DFT-PBE gives RbAgCl₂ in P3̄m1 an E_f of -1.15 eV atom⁻¹.

DFT (LDA) predicts that BaCdPF in P4/nmm (+4.5% (001) biaxial strain, out-of-plane dimension fixed) has a calculated electronic band gap of 0.75 eV.

MS2 predicts that ordered Sn₀.₅Ge₀.₅O in Pmc2₁ (remark: doubtful: it includes the strain energy of another functional's geometry) has an E_f of -1.16 eV atom⁻¹.

WC gives ordered In₀.₅Ga₀.₅Sb in P3m1 (biaxial ε_∥ = +1%, (0001) plane) a lowest Γ-point phonon frequency excluding acoustic modes (imaginary reported as negative) of 32.11 cm^-1.

HSE06@PBE gives defect chalcopyrite cadmium selenogallate (+2% (110) biaxial strain, out-of-plane dimension fixed) a calculated minimum direct band gap of 2.111 eV. When unstrained CdGa2Se4 (I-4) is measured, the smallest direct gap is 2.41 eV (direct, optical absorption).

DFT-PBE predicts that ordered ZnS₀.₅Te₀.₅ in R3m (+2.25% strain along [0001], no Poisson relaxation) (remark: without LO-TO splitting) has a maximum zone-center phonon frequency (no LO-TO splitting) of 267 cm^-1.

PET-MAD-S 1.6+D3(BJ) (machine-learned potential) gives Ga₃AlAsSb₃ in R3m an E_f of -0.28 eV atom⁻¹.

MACE-MPA-0 (machine-learned potential) gives Hf₂ZrGeO₈ in P2/m a V/N of 12.1 Å³/atom.

PBE0@PBE predicts that GeTeO₄ in Cmmm has a calculated electronic band gap of 2.01 eV.

PET-MAD-S 1.6+D3(BJ) (machine-learned potential) gives Ca2PbSnF8 in P4mm (remark: without LO-TO splitting) a maximum zone-center phonon frequency (no LO-TO splitting) of 500 cm^-1.

DFT-PBE gives MnFeSe₂ in P3̄m1 (uniaxial strain ε = -0.8% along [0001]) a strain averaged over the two transverse directions of 0.246 %.

SevenNet-0+D3(BJ) (machine-learned potential) predicts that reidite (zirconium orthosilicate) in I4₁/a (biaxial ε_∥ = -0.5%, (001) plane) has a V/N of 9.9 Å³/atom. Experimentally, unstrained ZrSiO4 (I41/a) has a volume of 10.09 Å³/atom (diffraction).

DFT-PBEsol predicts that a sheet of WSe₂ (tungsten(IV) selenide) has a WF of 4.36 eV.

DFT-PBEsol gives Ga8P5As2Sb in R3m (on the lattice of In8P5As2Sb) a mean nearest-neighbour (NN) spacing of 2.552 Å and an avg. NN distance at the Ga site (4 neighbors) of 2.603 Å.

DFT (LDA) gives cubic calcium ruthenium trioxide (remark: doubtful: it includes the strain energy of another functional's geometry) an E_f of -2.23 eV atom⁻¹.

DFT-PBEsol gives BaSiN₂ in P6̄m2 a density of states within about 0.2 eV of the Fermi energy of 0.430 states/eV per atom and an avg. Fermi velocity v_F of 5.716 10⁵ m/s.